How well do first-principles methods describe γ-GaSe (R3m)?

Lattice constant c
- expt.: 23.92 Å (3-layer polytype)
- calculated, HSE06+D3: 24.5 Å
- calculated, PBE+D3(BJ): 23.8 Å
- calculated, r2SCAN+rVV10: 24.09 Å
- calculated, r2SCAN+D3(BJ): 24.08 Å
- calculated, rev-vdW-DF2: 23.99 Å

Band gap
- expt.: 2.0 eV
- expt.: 2.01 eV (295 K, photoluminescence peak)
- expt.: 2.1 eV (Photoluminescence)
- calculated, LDA+SOC: 0.71 eV
- calculated, PBE0: 2.52 eV
- calculated, GW (G0W0 from PBE): 1.74 eV
- calculated, PBEsol+D3+SOC: 0.86 eV
- calculated, HSE06+D3(BJ): 1.85 eV
- calculated, LDA: 0.73 eV
- calculated, PBEsol: 0.67 eV
- calculated, PBE+D4: 0.74 eV
- calculated, revPBE+D3(BJ): 0.88 eV
- calculated, LDA (VWN): 0.76 eV
- calculated, PBE: 0.78 eV
- calculated, GW (G0W0 from PBEsol): 1.68 eV
- calculated, r2SCAN: 1.47 eV
- calculated, vdW-DF3-opt1: 0.66 eV

Highest zone-center phonon (calculated without LO-TO splitting)
- expt.: 307.4 cm⁻¹ (γ, single crystal, 298 K, A1 mode, Raman scattering)
- calculated, HSE06+D3: 311.9 cm⁻¹
- calculated, PET-OMAD-S+D3(BJ) (machine-learned potential): 306.6 cm⁻¹
- calculated, LDA: 312.4 cm⁻¹
- calculated, SevenNet-l3i5+D3(BJ) (machine-learned potential): 285.7 cm⁻¹
- calculated, r2SCAN+D3(BJ): 312 cm⁻¹
- calculated, r2SCAN+D4: 309.9 cm⁻¹
- calculated, PET-MAD-S 1.6+D3(BJ) (machine-learned potential): 304.7 cm⁻¹
- calculated, vdW-DF-cx: 304.3 cm⁻¹
- calculated, MACE-MPA-0+D3(BJ) (machine-learned potential): 292.5 cm⁻¹
- calculated, SevenNet-0+D3(BJ) (machine-learned potential): 285.1 cm⁻¹
- calculated, rev-vdW-DF2: 297.2 cm⁻¹
- calculated, PBE+D3(BJ): 309.3 cm⁻¹
- calculated, r2SCAN+D3(BJ)-ATM: 309.6 cm⁻¹
- calculated, rVV10: 286.8 cm⁻¹

Lattice constant a
- expt.: 3.74 Å (hexagonal, c = 23.86 polytype)
- expt.: 3.755 Å (γ (3R))
- calculated, r2SCAN+rVV10: 3.756 Å
- calculated, PBE+D3(BJ): 3.779 Å
- calculated, rev-vdW-DF2: 3.792 Å
- calculated, r2SCAN+D3(BJ): 3.754 Å
- calculated, HSE06+D3: 3.76 Å